DFT results

Formula	Symmetry	Case	Theory	Result	experiment
hexagonal WMoP2F2	P-6m2	-	PBE+D3(BJ)	density of states within about 0.2 eV of the Fermi level 0.971 states/eV per atom	-
ZrVCN	P4/mmm	on the lattice of ZrNbCN	MACE-MPA-0 (machine-learned potential)	elastic constant C44 117.4 GPa; Poisson's ratio (Hill average) 0.208; longitudinal speed of sound in a polycrystal 7.604 km/s; transverse speed of sound in a polycrystal 4.615 km/s; elastic Debye temperature 667.5 K	-
w-boron arsenide	-	-	DFT (PBEsol)	calculated band gap 1.01 eV	BAs (F-43m): band gap = 1.8 eV (approximate value)
WZ indium(III) arsenide	-	-	r2SCAN+rVV10	elastic Debye temperature 245.0 K	InAs (sphalerite, F-43m): Debye temperature = 262 K (0 K)
trigonal Pb5Si3	P3m1	pressurized to 2 GPa	r2SCAN meta-GGA	density of states within about 0.2 eV of the Fermi level 0.414 states/eV per atom	-
B2 AlRu	Pm-3m	-	SCAN	density of states within about 0.2 eV of the Fermi level 0.719 states/eV per atom; mean Fermi velocity 6.099 10⁵ m/s	-
orthorhombic Ta2WMoP4	Pmm2	uniaxial [100] strain of +0.5%	r2SCAN meta-GGA	lattice constant a 3.290 Å; lattice constant b 6.494 Å; lattice constant c 5.667 Å; density 10.50 g/cm³; mean distance to the nearest neighbour 2.478 Å; shortest distance from Mo to its first shell of neighbours 2.464 Å	-
orthorhombic silicon dioxide (SiO2)	Pccn	-	r2SCAN meta-GGA	volume 13.6 Å³ per atom	SiO2 (P3221): volume = 12.54 Å³/atom (diffraction)
cubic YZn3	Fm-3m	pressurized to 3 GPa	r2SCAN meta-GGA	volume 17.0 Å³ per atom	YZn3 (Pnma) at ambient pressure: volume = 18.62 Å³/atom (diffraction)
In3TeSeS	-	sheet	DFT-LDA	formation energy -0.40 eV per atom	-
monoclinic Cd6SeTe5	Cm	-	HSEsol	calculated band gap 1.33 eV	-
monoclinic LaYTa2O8	P2	+1.5% shear deformation between [010] and [100]	MACE-MPA-0 (machine-learned potential)	energy relative to the unstrained cell 0.539 meV/atom; shear stress 0.857 GPa	-
hexagonal BiAlO3	P6_3/mmc	lattice parameters set to InAlO3 values	PET-OMat-S (machine-learned potential)	lowest optical phonon at the zone centre (negative if imaginary) 63.81 cm⁻¹	-
cubic Al4MgZnO8	F-43m	+2% (111) biaxial strain, out-of-plane dimension fixed	SevenNet-l3i5 (machine-learned potential)	energy relative to the unstrained cell 10.74 meV/atom; mean in-plane stress, positive in tension 8.452 GPa	-
rhombohedral PbSi4C5	R3m	-	PET-OMat-S (machine-learned potential)	volume 11.9 Å³ per atom	-
rhombohedral BFO	-	pressurized to 2.5 GPa	DFT (PBEsol)	largest spin moment on one atom 3.672 μB	BiFeO3 (R3c) at ambient pressure: ordered moment = 3.8 μB (for Fe, approximate)